Calculated properties

PET-OMat-S (machine-learned potential) predicts that AgLaSb₂ in P4/nmm (remark: without LO-TO splitting) has a top zone-centre optical mode of 144 cm^-1. In the lab, it shows a highest zone-centre phonon of 151 cm⁻¹ (single crystal, 295 K, Raman).
LDA predicts that MgBa₂SeO₆ in Fm-3m has a minimum optical phonon frequency ω_min at the Γ point (imaginary modes negative) of 142.1 cm^-1.
rMS-RPBEl predicts that Al₂AuNb in P4/mmm (-1% biaxial strain in the (100) plane) has a N(E) within ~0.2 eV of EF of 0.344 states/eV per atom, an avg. Fermi velocity vF of 4.944 10⁵ m/s, a strain-induced change in total energy of 2.595 meV/atom and an average in-plane normal stress (+ tensile, − compressive) of -2.449 GPa.
BEEF-vdW predicts that Ag₂Ni in I4/mmm (remark: doubtful: the average over energy may be far from the value at the Fermi level itself, and can even change the other way) has a N(E) within ~0.2 eV of EF of 0.802 states/eV per atom and an avg. Fermi velocity vF of 3.828 10⁵ m/s.
r2SCAN gives Hg₆S₅Se in Pmm2 a V/N of 26.6 A^3/atom.
N12 predicts that magnesium cyanamide (MgCN₂) in Pnma has a relative total energy (P63/mmc phase taken as zero) of 36.95 meV/atom.
sX-LDA gives In₃Tl₂Br₃I₂ in C2/m a calculated bandgap energy of 1.47 eV.
HSE06 predicts that Mg3Zn2HgS6 in P3m1 has a mass density of 3.702 g/cm^3, an average nearest-neighbor distance ⟨dNN⟩ of 2.412 angstrom, a cell parameter a of 3.982 angstrom, a unit-cell parameter c of 19.49 angstrom and an average of the 4 shortest interatomic distances from the Zn site of 2.394 angstrom.
rVV10+SOC predicts that TlMgSbCl₆ in P312 (remark: doubtful: it relaxed to a cell whose proportions differ from the given one's by over 8%) has a bulk elastic modulus of 21 GPa.
WC predicts that SnGe₃ in P-4m2 has a formation energy per atom of 0.04 eV per atom.
r2SCAN predicts that Ni₅Pt in P-6m2 (+0.75% biaxial strain in the (0001) plane) (remark: doubtful: the run may have ended in a false, metastable or unconverged electronic or spin state) has a minimum optical phonon frequency ω_min at the Γ point (imaginary modes negative) of -322.6 cm^-1.
PBEsol predicts that MnLaSi₂ in Cmcm (remark: without LO-TO splitting) has a top zone-centre optical mode of 411 cm^-1.
HSE06 gives SiGe in C2/c a calculated bandgap energy of 1.06 eV. Experiment gives Si0.5Ge0.5 (alloy, amorphous) an optical gap of 1.45 eV (film, hydrogenated a-Si,Ge:H, about 50 at.% Ge, glow discharge, Tauc plot).
HISS predicts that ZnRuNbHf in I4/mmm has a calculated bandgap energy of 0.00 eV.
rVV10 gives NiMn₂CoFe₂ in P4mm (on the lattice of Fe2CoPt2Ni) a magnetization M of 2.34 μ_B/atom.
AM05 gives AgTiB in Cmcm (-2.4% biaxial strain in the (100) plane) a N(E) within ~0.2 eV of EF of 0.363 states/eV per atom.